DFT results

| crystal | symmetry | case | theory | calculated band gap Eg [eV] | observed |
|---|---|---|---|---|---|
| W2PtAl5 | P4/mmm | - | r²SCAN+rVV10 | 0.00 | - |
| rutile SnO2 | P4_2/mnm, no. 136 | starting from the rutile prototype | LDA (VWN) | 0.83 | band gap = 3.6 eV (300 K, optical) |